Computed values

Task: estimate the DFT-HSE06 result for ZrTiS4 (P2_1/m, monoclinic).
Answer: calculated band gap 1.34 eV

Q: What does LDA (VWN) give for MgPd (Pm-3m, cubic) (with the lattice vectors of MgAu)?
A: The calculated band gap is 0.00 eV.

Task: estimate the mBJ result for Sc2In2AlN5 (C2/m, monoclinic).
Answer: calculated band gap 2.41 eV

Task: estimate the DFT-HSE06 result for Ga4Al4N5P3 (Pm) (-1.5% uniaxial strain along [001]) (remark: doubtful: the step to a band edge, which was taken from another method's bands, may not hold here).
Answer: calculated band gap 0.00 eV

Q: What does HSE06@PBE give for ferroelectric LiNbO3 (R3c before relaxation)?
A: The calculated band gap is 5.46 eV.
In the lab, it shows a band gap of 4.0 eV (approximate value).

Task: estimate the HSE06@PBE result for Ba2Hf2N3Cl3 (P-4m2, tetragonal).
Answer: calculated band gap 1.45 eV

Task: estimate the DFT-HSE06 result for GaInN2 (P3m1).
Answer: calculated band gap 1.56 eV
Experiment gives In0.5Ga0.5N (alloy, wurtzite, P63mc) a band gap of 1.75 eV (film, 295 K, optical absorption).

Q: What does DFT-PBEsol give for Li2TaNbSe6 (R3, rhombohedral)?
A: The calculated band gap is 0.46 eV.

Q: What does HSE06@PBE give for Ga5Al3Se8 (P3m1, trigonal) (+3% biaxial strain in (0001), no Poisson relaxation)?
A: The calculated band gap is 1.34 eV.

Q: What does HSE06@PBE give for CsRbLi4I6 (C2/m, monoclinic)?
A: The calculated band gap is 4.46 eV.

Task: estimate the GW (G0W0@PBEsol) result for cubic perovskite BaZrO3.
Answer: calculated band gap 4.68 eV
When it is measured, the band gap is 5.33 eV (cubic perovskite).

Q: What does HSE06@PBE give for Y2TaNbO8 (P-4m2, tetragonal)?
A: The calculated band gap is 3.86 eV.